Calculations on ordered InGaS₁.₅Se₁.₅ (space group R3, rhombohedral) with r2SCAN meta-GGA yield a formation enthalpy of -0.61 eV atom⁻¹.

Calculations on Zr₃Ni₄Si₂ (space group P-62m, hexagonal) with DFT (PBEsol) yield a formation enthalpy of -0.75 eV atom⁻¹.

With r2SCAN+rVV10, we obtain for MoPt₂Se₄STe (space group P1, triclinic) a formation enthalpy of -0.37 eV atom⁻¹.

Calculations on ordered Sn₁.₅Ge₀.₅O₃ (space group R3, rhombohedral) with MACE-MPA-0 (machine-learned potential) (remark: doubtful: it includes the strain energy of another functional's geometry) yield a formation enthalpy of -1.58 eV atom⁻¹.

With HSE06+D3(BJ), we obtain for ordered NiSe₀.₅S₁.₅ (space group P-3m1, trigonal) (remark: doubtful: it includes the strain energy of another functional's geometry) a formation enthalpy of -0.38 eV atom⁻¹.

With HSE06 hybrid DFT, we obtain for Ca₄Pt₃ (space group R-3m, rhombohedral) (remark: doubtful: it includes the strain energy of another functional's geometry) a formation enthalpy of -0.86 eV atom⁻¹.

With r2SCAN meta-GGA, we obtain for Ti₄Ta₂C₅ (space group C2/m, monoclinic) a formation enthalpy of -1.01 eV atom⁻¹.

Calculations on ordered LuMo₀.₅W₀.₅N₃ (space group R3, rhombohedral) with HSE06 hybrid DFT yield a formation enthalpy of -0.93 eV atom⁻¹.

Calculations on Si6CGe5 (space group C2) with r2SCAN meta-GGA yield a formation enthalpy of 0.10 eV atom⁻¹.

Calculations on In₄Hf₃O₁₂ (space group P1, triclinic) with r2SCAN meta-GGA yield a formation enthalpy of -2.80 eV atom⁻¹.

Calculations on Ni₄Al (space group Imma, orthorhombic) with r2SCAN meta-GGA yield a formation enthalpy of -0.26 eV atom⁻¹.

With AM05, we obtain for Lu₃ScH₄O₄Se₄ (space group Cm, monoclinic) (remark: doubtful: it includes the strain energy of another functional's geometry) a formation enthalpy of -1.94 eV atom⁻¹.

Calculations on PdNb2Se2S4 (space group C2/m) with r2SCAN+D3(BJ) yield a formation enthalpy of -0.97 eV atom⁻¹.

With DFT (PBEsol), we obtain for Ba₂AuIn₃Al₄ (space group P-4m2, tetragonal) a formation enthalpy of -0.37 eV atom⁻¹.

As measured, Al2SiO5 (Pnnm) has a formation enthalpy of -2592 kJ/mol (298 K, NIST-JANAF thermochemical tables). With mBEEF, we obtain for Al₂SiO₅ (space group Pnnm, orthorhombic) (remark: doubtful: it includes the strain energy of another functional's geometry) a formation enthalpy of -3.26 eV atom⁻¹.

Calculations on Au2Ag (space group Cmcm) with r2SCAN+D3(BJ) yield a formation enthalpy of -0.06 eV atom⁻¹.

With DFT-LDA, we obtain for TiTe (space group P4/nmm, tetragonal) (remark: doubtful: it includes the strain energy of another functional's geometry) a formation enthalpy of -0.74 eV atom⁻¹.

With r2SCAN meta-GGA, we obtain for Ti₈NbWN₁₀ (space group Cmmm, orthorhombic) a formation enthalpy of -1.68 eV atom⁻¹.

With r2SCAN+D3(BJ)-ATM+SOC, we obtain for ordered LaCuAl₂.₅Ga₀.₅ (space group Amm2, orthorhombic) a formation enthalpy of -0.55 eV atom⁻¹.

With BEEF-vdW, we obtain for Zn2NI (space group Pnma) (remark: doubtful: it includes the strain energy of another functional's geometry) a formation enthalpy of -0.29 eV atom⁻¹.

Calculations on InSb3Te6 (space group Pm) with PET-MAD-S 1.6 (machine-learned potential) (remark: doubtful: it includes the strain energy of another functional's geometry) yield a formation enthalpy of -0.22 eV atom⁻¹.

With WC, we obtain for Fe6Co4PdNi (space group P4mm) (remark: doubtful: it includes the strain energy of another functional's geometry) a formation enthalpy of -0.02 eV atom⁻¹.

Calculations on Sr₃Pb₂Nb₄O₁₅ (space group P3m1, trigonal) with DFT (PBEsol) yield a formation enthalpy of -2.67 eV atom⁻¹.

With PET-MAD-S 1.6 (machine-learned potential), we obtain for CaRuCuSi₂ (space group I-4m2, tetragonal) a formation enthalpy of -0.56 eV atom⁻¹.